tetragonal Ba3 Bi3 Ca2 (P-4m2) was studied in MACE-MPA-0 (machine-learned potential), where its mean atomic volume equals 41.8 Å³/atom. Within PBE, Pb2GaSbO6 (P4/mmm) (-2% biaxial strain in the (100) plane) is found to have a calculated energy gap of 0.55 eV. Within GFN1-xTB (tight binding), N1 Ti1 (+0.5% strain applied along the [110] axis) is found to have a strain-induced change in total energy of 0.218 meV per atom and a uniaxial stress (tension positive) of 1.299 GPa. tetragonal Co10 Fe2 Mn2 Ni1 Pd1 (I4/mmm) was studied in PBE, where its total magnetic moment per atom equals 1.44 μB/atom. Within PBE+U, AgCdVO4 (Pnma) (-3.6% uniaxial strain along [001]) is found to have a hole effective mass mh* harmonically averaged over directions of 1.794 mₑ. Within PET-OMat-S (machine-learned potential), cubic ordered Cs0.5Rb0.5AlCl3 (F-43m) (remark: without LO-TO splitting) is found to have a maximum zone-center phonon frequency (no LO-TO splitting) of 298 1/cm. orthorhombic ordered Ge0.875Si0.125 (Cmm2) was studied in PET-OMat-S (machine-learned potential), where its mean atomic volume equals 23.4 Å³/atom. Ta3NbTi2C6 (C2) (at 10 GPa) was studied in PBE, where its DOS within ~0.4 eV of EF equals 0.304 states/eV per atom. Within WC, a two-dimensional (2D) nanosheet of S2 Zr1 (-1.5% uniaxial strain along the shortest lattice vector) is found to have an electron affinity of 5.40 eV. As measured, HfO2 (P21/c) has a bulk modulus of 195 GPa (X-ray diffraction under pressure). Within PET-OMAD-S (machine-learned potential), monoclinic HfO2 (P2_1/c) is found to have a B0 of 195 GPa. tetragonal Al1 Co1 Ni1 Ti1 (P4mm) was studied in r2SCAN, where its total magnetic moment per atom equals 0.32 μB/atom. Within SCAN, zinc-blende Si0.5Sn0.5 (remark: doubtful: it includes the strain energy of another functional's geometry) is found to have an E_f of 0.20 eV atom⁻¹. In the lab, GaN (P63mc) shows a volume of 11.52 Å³/atom (diffraction). beta-GaN was studied in PET-OMAD-S (machine-learned potential), where its mean atomic volume equals 11.4 Å³/atom. Within vdW-DF-cx, monoclinic As1 B2 In4 P3 Sb2 (Cm) is found to have a DOS within ~0.4 eV of EF of 0.300 states/eV per atom. Within PBE, GeSi2O6 (C222) (+1% uniaxial strain along [010]) is found to have a strain-induced change in total energy of 0.329 meV per atom and a uniaxial stress (tension positive) of 0.863 GPa. Within SCAN, trigonal Pb7 Zr10 (P-31m) (remark: doubtful: it includes the strain energy of another functional's geometry) is found to have an E_f of -0.45 eV atom⁻¹. Within LAK, monoclinic Si11 Sn1 (Cm) (at 6 GPa) is found to have a calculated energy gap of 0.39 eV. Within SevenNet-0 (machine-learned potential), cubic O6 Sn1 Sr1 Ti2 (Fm-3m) is found to have a B0 of 168 GPa. In experiments on Al1 Ga2 N3 (alloy, P63mc), the band gap is 4.09 eV (film, photoluminescence peak). Within HSE06@PBE, orthorhombic Al1 Ga2 N3 (Imm2) is found to have a calculated energy gap of 3.56 eV. Ni2HfTiO6 (R3) (+0.8% biaxial strain in the (0001) plane) was studied in LDA+U, where its total magnetic moment per atom equals 0.40 μB/atom. Within PBEsol, Li6SbBi (R-3m) is found to have an E_f of -0.61 eV atom⁻¹. NbAl (P4/mmm) was studied in PBE, where its mean atomic volume equals 16.8 Å³/atom. Within PBE+D3(BJ), monoclinic Pt1 S4 Sn1 (P2/m) is found to have a hole effective mass mh* harmonically averaged over directions of 0.485 mₑ. tetragonal ordered Hg0.8Zn0.2Te (I-4m2) (+0.75% (110) biaxial strain) was studied in PET-OMAD-S (machine-learned potential), where its strain-induced change in total energy equals 0.486 meV per atom and its direction-averaged in-plane stress σip (positive for tension) equals 0.290 GPa. Within LDA, orthorhombic Re3 Te8 W1 (Imm2) is found to have an E_f of 0.23 eV atom⁻¹. Within PBEsol, rammelsbergite (NiAs2) (Pnnm) (+1.2% strain applied along the [010] axis) is found to have a longest Ni–neighbour distance in the first coordination sphere of 2.372 angstrom and a mean lateral strain ε_lat of -0.292 %. Experimentally, unstrained MgSiO3 (enstatite, Pbca) has a band gap of 8.8 eV (300 K, normal-incidence specular reflectance). Within LDA, high-temperature clinoenstatite (MgSiO3) (-1% strain applied along the [010] axis) is found to have a calculated minimum direct energy gap of 4.750 eV. Within HSE06@PBE, tetragonal In1 Li1 O2 (I4_1/amd) (-2.4% (001) biaxial strain) is found to have a calculated minimum direct energy gap of 4.131 eV. Within PBE+D3(BJ), rhombohedral ordered AlP0.5Sb0.5 (R3m) is found to have an average electron effective mass of 0.17 mₑ. Within HSE06@PBE, Ga2SeS (P63mc) (-0.75% biaxial strain in the (0001) plane) is found to have a calculated minimum direct energy gap of 2.185 eV. When unstrained In0.5Ga0.5P (alloy, F-43m) is measured, the highest zone-centre phonon is 372 cm⁻¹ (infrared transmission). trigonal ordered In0.5Ga0.5P (P3m1) ([11-20]–[1-100] shear strain: +4.5%) was studied in CHGNet 0.3.0+D3(BJ) (machine-learned potential) (remark: without LO-TO splitting), where its maximum zone-center phonon frequency (no LO-TO splitting) equals 312 1/cm. trigonal Ni1 Pt1 Ru2 (P3m1) (-0.5% (0001) biaxial strain) was studied in r2SCAN, where its calculated energy gap equals 0.00 eV.